Calculated properties

Crystal & Symmetry & Case & expt. & Method & Remark & Result \\
\hline
AsSbSe2Te & - & sheet, two layers, parallel, Se over Se & - & PBE+D3(BJ) & doubtful & IP 5.3 eV \\
Se1 Te1 W1 & - & ultrathin sheet & - & optB86b-vdW & doubtful & IP 5.5 eV \\
cubic BaPbO3 & - & - & BaPbO3 (C2/m): volume 15.47 Å³/atom (diffraction) & DFT-PBE & - & cell volume per atom 16 Å^3/atom \\
SnGe3S2Te2 & Pm & - & - & hybrid DFT (HSE06) & - & computed band-gap energy 0.9 eV \\
tetragonal F8 Mg1 Sr2 Zn1 & P4/mmm, #123 & (1+1) SL & - & DFT-PBEsol & - & E_f -3.3 eV atom⁻¹ \\
monoclinic Ge2 Hf1 Si2 Ti1 & P2, #3 & (2+2) SL & - & DFT (LDA) & - & electronic DOS in a window of about ±0.4 eV centered on the Fermi energy 0.349 states/eV per atom \\
hexagonal Mo1 Se4 V1 & P-6m2, #187 & - & - & DFT (LDA) & - & magnetization M 0.1 μB/atom \\
Zr2CSe MAX phase & P63/mmc, #194 & - & - & DFT-PBEsol & - & cell volume per atom 16 Å^3/atom \\
tetragonal Cu6 N2 Pd1 Rh1 & P4/mmm, #123 & (2+2) SL & - & BLYP & - & E_f 0.1 eV atom⁻¹ \\
CoNiAgCuSn4 & Pm & 2 + 2 superlattice & - & PET-OMat-S (machine-learned potential) & - & cell volume per atom 19 Å^3/atom \\
S1 Se1 Zr1 & - & ultrathin sheet, parallel-stacked bilayer, Se on top of Se & - & PET-MAD-S 1.6+D3(BJ) (machine-learned potential) & - & adhesion energy between the two layers 0.344 J/m² \\
In2 Te3 & - & ultrathin sheet, parallel-stacked bilayer, Te on top of Te & - & PBE+D3(BJ) & - & computed band-gap energy 0.0 eV \\